Simulation summary

Calculations on orthorhombic YScInN3 (Imm2) with HSE06 yield a calculated band gap of 2.28 eV. Calculations on cubic KAgRbIrH6 (F-43m) with B1WC yield a calculated band gap of 3.94 eV. Calculations on In4PAsSb2 (P3m1) with HSEsol yield a calculated band gap of 0.00 eV. With HISS, we obtain for orthorhombic BaSrHgSb2 (Cmc21) a calculated band gap of 0.77 eV. With PBEsol, we obtain for tetragonal Sr2LaNi (P4mm) (constrained to the Ca2LaNi lattice) a calculated band gap of 0.00 eV. With PBEsol, we obtain for orthorhombic In2Ga4AlP7 (Imm2) (+1% uniaxial deformation along [100]) a calculated band gap of 1.16 eV. With optB88-vdW, we obtain for orthorhombic VWTi2Si4 (Pmm2) a calculated band gap of 0.00 eV. With HSE06, we obtain for ScGaCO (P63mc) a calculated band gap of 2.21 eV. With HSE06, we obtain for tetragonal SrNi2P2 (I4/mmm) a calculated band gap of 0.00 eV. Experimentally, SrNi2P2 (phase not stated) has a band gap of 0 eV (a metal, no gap). With TASK, we obtain for tetragonal BaClBr (P4/nmm) (constrained to the SrClBr lattice) a calculated band gap of 6.80 eV. Calculations on stannite copper cadmium tin selenide (biaxially strained by -3.6% in the (100) plane) with LDA yield a calculated band gap of 0.00 eV. Experiment gives unstrained Cu2CdSnSe4 (I-42m) a band gap of 0.96 eV. Calculations on tetragonal MgPdZn2 (P4/mmm) with LDA yield a calculated band gap of 0.00 eV. With GFN1-xTB (tight binding), we obtain for w-BN (P63mc) a calculated band gap of 9.66 eV. In experiments on BN (hexagonal, P63/mmc), the band gap is 6.5 eV (approximate). Calculations on orthorhombic Na2MgCl4 (Cmmm) with DD-RSH-CAM yield a calculated band gap of 9.05 eV. With LDA, we obtain for Bi2OS2 (P4/nmm) (+1% biaxial strain in the (001) plane) a calculated band gap of 0.80 eV. When unstrained Bi2OS2 (tetragonal layered, CeOBiS2 type, P4/nmm) is measured, the band gap is 0.99 eV (powder, diffuse reflectance). Calculations on monoclinic ordered Hf0.75Zr0.25Se2 (P2/m) with HSE06 yield a calculated band gap of 0.64 eV. Calculations on rhombohedral ordered InSe0.5S0.5 (R3m) with rev-vdW-DF2 yield a calculated band gap of 0.41 eV. With revPBE0, we obtain for RbY2TlSe4 (P-6m2) a calculated band gap of 3.13 eV. With HSE06, we obtain for rhombohedral CsLuSSe (R3m) a calculated band gap of 2.86 eV. With r2SCAN-L, we obtain for orthorhombic Cd3S2Se (Immm) a calculated band gap of 0.24 eV. With HSE06, we obtain for orthorhombic Ir3Mg (Cmmm) a calculated band gap of 0.00 eV. With PBE0+SOC, we obtain for orthorhombic CuGaSeTe (I212121) a calculated band gap of 1.68 eV. Measurements on CuGaSeTe (I-42d) find a band gap of 1.5 eV (film, optical transmittance and reflectance). Calculations on Pb4AsI5 (C2/m) with PBEsol yield a calculated band gap of 0.69 eV. Calculations on trigonal RbLiZnO2 (P3m1) with DD-r2SCANH yield a calculated band gap of 4.52 eV.